crystal; space group; experimental value; theory; result
Ba2ZrTiO6; Fm-3m; -; r2SCAN; net magnetization 0.00 μB/atom
GaPO4; C2221; -; an optimally tuned hybrid (PBE-based); "optimally tuned short-range exact-exchange fraction 35.7 %; spatial spread of the Wannier orbital on which the hybrid functional is tuned 1.61 Å²"
Ti2Nb7WSe14S2; P-6m2; -; r2SCAN+rVV10; bulk modulus B 76 GPa
ZrC2O5; P-1; -; HSE06+D3; computed electronic band gap 0.00 eV
Bi3Sb5Te2Se7S3; P21/m; -; r2SCAN+rVV10; heat of formation -0.29 eV/atom
Nb3Cr2In; P63/mmc; -; r2SCAN; "maximum magnetic moment on an individual atom 2.80 Bohr magnetons; μ_0M_s 0.00 T; absolute spin polarisation at the Fermi level 0.00 %; ferromagnetic stabilization energy relative to the lowest competing magnetic order -42 meV per magnetic atom"
Cu6Sn; P-3; -; r2SCAN; heat of formation 0.04 eV/atom
MgMnPd2; Pmma; -; r2SCAN; heat of formation -0.52 eV/atom
luzonite Cu3AsS4; -; band gap 1.2 eV; HSEsol; computed electronic band gap 1.12 eV
Ba3Mn2IrO9; R-3m; -; r2SCAN+U; "shear modulus 57 GPa; Young's modulus E 145 GPa"
Sc29Ta8Ag43; I-42m; -; r2SCAN; heat of formation -0.18 eV/atom
VWCr2; P4/nmm; -; r2SCAN; "maximum magnetic moment on an individual atom 2.66 Bohr magnetons; μ_0M_s 0.00 T; absolute spin polarisation at the Fermi level 0.00 %"